Hf3SnSe3S5 [Cm] / PBE+D3(BJ) / density of electronic states g(E) within roughly 0.4 eV on either side of the Fermi level: 0.137 states/eV per atom / E_mix (ref. Sn4Se3S5 and Hf4Se3S5, both Cm): 50.51 meV per atom
Sn2SSe (11-20) [R-3m], 4.2 Å slab / r²SCAN / EA: 3.54 eV
Cu2O [Pn-3m], (111) surface, 9.8 Å film / PBEsol+U / ionisation energy: 5.13 eV; vs measured: ionisation energy = 5.78 eV ((111) face, 90 K, 6 eV laser photoemission)
Ta2AsP, (11-20) film, about 10 Å thick, with Sb for the outermost As / HSE (remark: doubtful: the gap is so narrow that the bands may be crossed or inverted) / calculated minimum vertical band gap: 0.177 eV
reidite (ZrSiO4) [I41/a], (001)-oriented surface, 5.2 Å slab / GGA-PBE (remark: doubtful: it includes the strain energy of another functional's geometry) / γ_surf: 0.78 J m-2
intermetallic FeCo2Ni2 (100) [C2/m], 14.2 Å slab / r²SCAN / density of electronic states g(E) within roughly 0.2 eV on either side of the Fermi level: 0.913 states/eV per atom / spin polarization near the Fermi level: -67.94 % / max. atomic spin moment m_s: 2.953 μB
In2PAs [P3m1] / r2SCAN+D3(BJ) / calculated band gap E_g: 0.58 eV
PbSbAsO6 [P312] / GGA-PBE / total (electronic + ionic) dielectric constant: 18.7